* Ca6CuPd2Au3 (Cmmm): r²SCAN V/N 22.6 A^3/atom
* Rb2Cd2OSe2 (P-1): GGA-PBEsol V/N 26.6 A^3/atom
* Hg2Mg2S7Zn3 (Cm, #8): GGA-PBEsol V/N 21.8 A^3/atom
* ordered TaSe4I0.5Cl0.5 (P1, #1): rev-vdW-DF2 V/N 25.6 A^3/atom
* AsBiSb6 (R3m, #160): GGA-PBEsol V/N 29.7 A^3/atom
* Ca2Cu8Sb3As (Amm2): PET-OMat-S (machine-learned potential) V/N 17.8 A^3/atom
* Hg3STe2 (I-4m2): GGA-PBEsol V/N 31.4 A^3/atom
* Ti4Ir3 (P-1): r²SCAN V/N 14.9 A^3/atom
* SnV2W6 (Immm, #71): r²SCAN V/N 15.9 A^3/atom
* ordered AlSb0.5As0.5 (Cmmm, #65): r²SCAN V/N 27.3 A^3/atom
* SrRh2SiGe (P4/nmm): r²SCAN V/N 18.1 A^3/atom
* Ag2SnTe4Ti (Fmm2, #42): r2SCAN+D3(BJ) V/N 32.7 A^3/atom
* AuBaSbTe3 (P21/m, #11): HSE V/N 33.5 A^3/atom
* TaNbAs4 (P1): PET-OMat-S (machine-learned potential) V/N 18.5 A^3/atom
* Ta3Cu2AuZn6 (Cmmm): r²SCAN V/N 14.7 A^3/atom
* AlIrPdZr (F-43m, #216): PET-OMat-S (machine-learned potential) V/N 16.5 A^3/atom
* AgNbZr2 (P4/mmm, #123): r²SCAN V/N 20.3 A^3/atom
* Cs2GeBr5I (I4mm): GGA-PBEsol V/N 35.0 A^3/atom
* CSe2TaV (P3m1, #156): r2SCAN+D3(BJ) V/N 16.0 A^3/atom
* Cu2LaP2 (P-3m1, #164): r²SCAN V/N 18.4 A^3/atom
* 9R-barium metasilicate: DFT-LDA V/N 11.4 A^3/atom
* CdPbRb2 (Cmcm, #63): r²SCAN V/N 43.0 A^3/atom
* WB4 (tungsten tetraboride) (Immm, #71): HSE V/N 8.5 A^3/atom; vs expt.: WB4 (P63/mmc): volume 7.42 Å³/atom (diffraction)
* NNbO2Sr (I4cm, #108): r²SCAN V/N 13.4 A^3/atom
* Cl6Mn2Pb (P-31m, #162): HSE V/N 26.1 A^3/atom
* Ag3Se4Sn (Fmm2, #42): PET-OMat-S (machine-learned potential) V/N 28.0 A^3/atom
* CoMg2Sn (P63/mmc, #194): r²SCAN V/N 18.1 A^3/atom
* CNb2Si (P63/mmc, #194): GGA-PBEsol V/N 13.6 A^3/atom
* CrFePt6 (P4/mmm, #123): MACE-MPA-0 (machine-learned potential) V/N 15.0 A^3/atom
* BaPSc (P4/nmm, #129): r²SCAN V/N 32.3 A^3/atom
* ordered Sc4FeIn1.5Ga1.5 (I4/mmm, #139): r²SCAN V/N 19.1 A^3/atom
* Lu2O5Ti (Cmcm, #63): GGA-PBEsol V/N 13.7 A^3/atom